K3PaNp2O9 (C2) was studied in r2SCAN+U, where its magnetic moment equals 0.00 Bohr magnetons per atom.

Na2SrMnBr8 (P2/m) was studied in r2SCAN+U+rVV10, where its magnetic moment equals 0.25 Bohr magnetons per atom.

Measurements on Ca2FeMoO6 (monoclinic double perovskite, P21/c) find a saturation moment per atom of 0.37 μB (ceramic, SQUID magnetometry). Ca2FeMoO6 (C2/m) was studied in r2SCAN+U, where its magnetic moment equals 0.00 Bohr magnetons per atom.

Within r2SCAN, Ti3IrPdIn3 (P-6) is found to have a magnetic moment of 0.01 Bohr magnetons per atom.

Within r2SCAN+U, SrMg30CrO32 (P4/mmm) is found to have a magnetic moment of 0.06 Bohr magnetons per atom.

Within r2SCAN+U, HgNiOsO6 (P312) is found to have a magnetic moment of 0.00 Bohr magnetons per atom.

NiTi3S6 (R-3) was studied in r2SCAN, where its magnetic moment equals 0.03 Bohr magnetons per atom.

Within r2SCAN+rVV10, C14H12Co3N2O12 (P-1) is found to have a magnetic moment of 0.07 Bohr magnetons per atom.

Y6PdGe2 (P-62m) was studied in r2SCAN, where its magnetic moment equals 0.34 Bohr magnetons per atom.

Within r2SCAN, Ag2MnSnS4 (I-4) is found to have a magnetic moment of 0.00 Bohr magnetons per atom.

LiNbO3-type LiUO3 was studied in r2SCAN+U, where its magnetic moment equals 0.00 Bohr magnetons per atom.

Within r2SCAN+U, RbCr3O5 (C2/m) is found to have a magnetic moment of 0.33 Bohr magnetons per atom.

Within r2SCAN+U, Ca4ZnCoSi4O14 (P-4) is found to have a magnetic moment of 0.12 Bohr magnetons per atom.

Within r2SCAN, FeCu5Al2 (P4/mmm) is found to have a magnetic moment of 0.32 Bohr magnetons per atom.

Within r2SCAN, Ru-1212 (RuGd-1212) (P4/mmm) is found to have a magnetic moment of 0.00 Bohr magnetons per atom.

Rb3NpSe4 (P2/c) was studied in r2SCAN+rVV10, where its magnetic moment equals 0.00 Bohr magnetons per atom.